[GGA-PBEsol] rhombohedral K4CdP2 (R-3m, no. 166), with the lattice vectors of K4ZnP2 (remark: doubtful): mean electronic relative permittivity = 4.991, long-wavelength refractive index (mean over directions) = 2.234
[EAM (force field)] cubic Mg2Pb (Fm-3m, no. 225), (001) biaxial strain, ε = +0.75%: energy relative to the unstrained cell = -0.092 meV/atom, mean in-plane stress, positive in tension = -0.060 GPa
[optB88-vdW] monoclinic CsSrCl3 (Cm, no. 8), uniaxial strain ∥ [100]: -1.5% (remark: doubtful): hole mass (harmonic mean over directions) = 2.111 m_e, energy relative to the unstrained cell = 0.600 meV/atom, uniaxial stress, positive in tension = -0.353 GPa
[LDA] PbTaVS6, 2D sheet: ionization energy = 6.28 eV
[PBEsol0] cubic PbTiO3: theoretical band gap = 3.37 eV
[HSE06@PBE] Mg4ZnO5 (I4/m), +2% biaxial strain in the (001) plane: theoretical smallest direct gap = 5.320 eV
[r²SCAN] tetragonal LaYSc2O6 (P4/mmm, no. 123): formation energy = -3.51 eV per atom
[HSE06@PBE] monoclinic CdZnSe2 (Cm, no. 8), (001) biaxial strain, ε = -2.4%: theoretical band gap = 1.77 eV; vs lab value: unstrained CdZnSe2 (alloy, F-43m): band gap = 2.1 eV (experimental value quoted from Adachi's 2009 compilation)
[GGA-PBEsol] tetragonal LaSc2S4Br (P4/mmm, no. 123), under +3% shear between [001] and [100]: hole mass (harmonic mean over directions) = 0.612 m_e, energy relative to the unstrained cell = 0.539 meV/atom, shear stress = 0.203 GPa
[MACE-MPA-0 (machine-learned potential)] monoclinic PbCd3Se2Te2 (Cm, no. 8) (remark: without LO-TO splitting): highest zone-center phonon = 157 cm⁻¹
[PET-MAD-S 1.6 (machine-learned potential)] tetragonal CoAgZn2 (P4/mmm, no. 123): volume = 13.4 Å³ per atom
[HSEsol] Mo2VReS8 (P-6m2): theoretical band gap = 0.00 eV
[r²SCAN] orthorhombic MnFeP2 (Pmn21, no. 31): magnetic moment = 0.42 μB per atom
[GGA-PBE] CuSnO2, sheet, +1.6% biaxial strain in its plane: density of states within about 0.2 eV of the Fermi level = 0.266 states/eV per atom
[WC] trigonal MgZn5O6 (P-3m1, no. 164): hole mass (harmonic mean over directions) = 1.077 m_e
[GGA-PBEsol] monoclinic ZnCdSSe (Pm, no. 6), uniaxial ε_[010] = +2%, ε_⊥ = 0: hole mass (harmonic mean over directions) = 0.228 m_e
[rev-vdW-DF2] trigonal PbTaCSn (P3m1, no. 156): formation energy = 0.57 eV per atom
[GGA-PBEsol] YGa4AlN6 (Cm): electron effective mass = 0.21 electron masses
[r2SCAN+D3(BJ)] Al3As2Sb (Imm2), +2% biaxial strain in the (001) plane, other dimensions held: energy relative to the unstrained cell = 9.174 meV/atom, mean in-plane stress, positive in tension = 2.921 GPa
[MS2] D022 NbAl3, (001) biaxial strain, ε = +2.25%: volume = 16.4 Å³ per atom
[optB88-vdW] PdNi (Pm-3m): density of states within about 0.2 eV of the Fermi level = 1.625 states/eV per atom, mean Fermi velocity = 3.087 10⁵ m/s, largest spin moment on one atom = 0.002 μB
[GW (G0W0@PBE)] trigonal Zn2GeTe3 (P3m1, no. 156): theoretical smallest direct gap = 1.640 eV
[LDA] trigonal Mg2ZnO3 (P-3m1, no. 164), (0001) biaxial strain, ε = +3%: energy relative to the unstrained cell = 19.04 meV/atom, mean in-plane stress, positive in tension = 10.70 GPa
[LDA] monoclinic HfZr6CN6 (Cm, no. 8), (100) biaxial strain, ε = -0.75%: lattice constant a = 10.21 Å, lattice constant b = 4.499 Å, lattice constant c = 7.126 Å, density = 8.429 g/cm³, mean distance to the nearest neighbour = 2.242 Å, shortest distance from Hf to its first shell of neighbours = 2.220 Å